Simulation summary

Sr2AsI (R-3m) by RS-DDH => theoretical smallest direct gap 2.744 eV
4H-tin disulfide, +1% strain applied along the [11-20] axis by r²SCAN => theoretical smallest direct gap 1.978 eV [experiment: unstrained SnS2 (P-3m1): smallest direct gap = 2.88 eV (optical measurement)]
Zn4HgMgTe6 (P3m1) by evGW@r2SCAN => theoretical smallest direct gap 1.711 eV
CsCl-type magnesium oxide, at 8 GPa by r²SCAN => theoretical smallest direct gap 5.062 eV [experiment: MgO (Fm-3m) at ambient pressure: band gap = 8.0 eV (probably optical gap)]
TlScSe2O8 (P-3m1), cell parameters taken from ScTlS2O8 by DD-RSH-CAM => theoretical smallest direct gap 7.607 eV
In3Ru (P42/mnm), (110) in-plane biaxial strain of +0.75% by GGA-PBEsol => theoretical smallest direct gap 0.517 eV
Li2HPS4 (P1), -3% uniaxial strain along [100], other dimensions held by r2SCAN+D3(BJ) => theoretical smallest direct gap 3.023 eV
Al2Ga2Se3S (P3m1) by PBEsol+D3 => theoretical smallest direct gap 1.389 eV
Nb2GaScO8 (P-1), +4.5% biaxial strain in (010), no Poisson relaxation by r2SCAN0 => theoretical smallest direct gap 5.464 eV
wurtzite-stannite CZTS by TASK => theoretical smallest direct gap 0.905 eV
Al6GaNAs6 (Cm) by B1WC => theoretical smallest direct gap 1.183 eV
Na3Mn2BiO6 (C2), +1.5% biaxial strain in the (001) plane by EV93 => theoretical smallest direct gap 1.294 eV